(001) phosphoryl nitride surface (space group I2_12_12_1) by r2SCAN -> E_surf 1.42 J m⁻²
(10-1) η2-AlCu surface (space group C2/m) by PBEsol -> E_surf 1.51 J m⁻²
NiPt3Si4 (space group P21/m), interstitial H by r2SCAN -> E_bind (single H interstitial) -1.23 eV, relaxation volume Ω_rel of an interstitial hydrogen atom 4.1 Å³, change in the cell's net magnetic moment due to a single hydrogen interstitial 0.00 μB
(001) triclinic tungstic oxide surface (space group P-1) by r2SCAN -> E_surf 0.46 J m⁻²
nickel(II) chromite (space group I4_1md) by r2SCAN (remark: the magnetic order is undecided) -> maximum local magnetic moment 2.37 μB, volume magnetization μ0M 0.00 T [expt.: NiCr2O4 (Fddd): ordered moment 1.83 μB (for Ni, 2 K, neutron powder diffraction); NiCr2O4 (spinel, Fd-3m): saturation moment per atom 0.0457 μB]
Zn4Ir (space group I4/m), interstitial H by r2SCAN -> change in the cell's net magnetic moment due to a single hydrogen interstitial 0.00 μB
magnesium hafnate (space group R3c) by G0W0 from r2SCAN -> computed G₀W₀ gap 7.71 eV
Zn2TeSe (space group R3m), neutral vacant Zn site by r2SCAN -> change in total supercell magnetisation on introducing a vacancy 0.00 μB
(112) Ru4CaB4 surface (space group I4_1/acd) by the study of adsorption in HSE06 (starting from r2SCAN's structures) -> hybrid-DFT (HSE06) adsorption energy for *H -1.032 eV
Ti2YN3 (space group Immm) by r2SCAN -> cell volume per atom 11.1 Å^3/atom
Hf3C2N (space group P-3m1), interstitial Si by r2SCAN (remark: with one N atom pushed out of its site) -> E_bind (single Si interstitial) -7.20 eV, relaxation volume Ω_rel of an interstitial silicon atom 22.5 Å³
(100) BiGd3O3 surface (space group C2/m) by r2SCAN -> E_surf 0.72 J m⁻²
LaPtSi2 (space group Cmcm) by r2SCAN -> elongation of the crystal's equilibrium form 1.07, flatness of the Wulff construction 1.014, area fraction of the dominant facet family in the Wulff shape 23 %, mean specific surface energy of the Wulff polyhedron 1.31 J m⁻², energy of formation of a 5 nm nanocrystal -0.902 eV per atom, Wulff shape sphericity Ψ 0.97
Sr5Sn3 (space group I4/mcm), (112) surface by RPBE -> H adsorption energy (RPBE) -0.59 eV, S adsorption energy (RPBE) -2.73 eV, RPBE adsorption energy of H relative to that of S 2.15 eV
rubidium trifluoromethanolate (space group P2_1/c) by r2SCAN+rVV10 -> formation energy from the elements -2.18 eV per atom
IrRu2 (space group Cmcm) by r2SCAN -> formation energy from the elements -0.06 eV per atom
ZnCu2Ni (space group P4/mmm) by r2SCAN -> cell volume per atom 11.5 Å^3/atom [expt.: volume 12.01 Å³/atom (diffraction)]
Te7O6F30 (space group R-3) by r2SCAN+rVV10 -> compression modulus 18 GPa
(221) Ni4TbSi surface (space group Cmmm), spin-unpolarized by r2SCAN -> E_surf 2.06 J m⁻²
Al4CoFe2 (space group C2/m) by r2SCAN -> cell volume per atom 13.6 Å^3/atom
strontium orthogermanate (space group Pna2_1), Ge-site Ga by the study of a defect in HSE06 (with r2SCAN's lattice and size correction) -> HSE06 donor ionization energy 4.05 eV, HSE06 acceptor ionisation energy of the defect, measured from the top of the valence band 1.44 eV, deepest defect level from the nearest band edge (HSE06) 1.44 eV
Sc2ZrN3 (space group C2/m) by r2SCAN -> formation energy from the elements -2.15 eV per atom
Sm3SbO3 (space group C2/m) by r2SCAN (remark: 4f levels left out) -> computed bandgap 0.77 eV
Sc6SbSe3 (space group P2_1/m) by r2SCAN -> net magnetic moment μ 0.00 μ_B/atom
Ag3AuIr4S8O32 (space group C2/m) by HSE06 -> computed band gap with SOC 3.31 eV, ρ_calc 5.20 g/cm^3, formation energy with respect to competing phases 17 meV per atom
ReTe2 (space group P-1) by G0W0 with spin-orbit coupling -> computed bandgap 0.96 eV
CoFe4Si (space group P3m1) by r2SCAN -> formation energy from the elements -0.20 eV per atom
Ga10Si2O19 (space group Pm) by DD-r2SCANH with spin-orbit coupling -> smallest vertical gap relative to the band gap Eg, both from DD-r2SCANH 0.00 eV
In8Te12S3 (space group C2/c) by r2SCAN+rVV10 -> net magnetic moment μ 0.00 μ_B/atom
ScBiS3 (space group Pnma) by r2SCAN+rVV10 -> conduction-band density of states effective mass 0.44 m₀, valence-band DOS effective mass 2.26 m₀, minimum energy separation to the next conduction band for states near the CBM 0.39 eV, smallest principal value of the conduction-band effective mass tensor 0.27 m₀, electron effective mass in the heaviest direction 0.71 m₀, splitting between the spin-up and spin-down conduction band minima 0.00 eV
Sc2CS (space group R-3m) by r2SCAN+rVV10 -> formation energy from the elements -1.58 eV per atom
cubic perovskite CsCaCl3 (space group Pm-3m) by HSE06 -> computed Eg (direct) 7.06 eV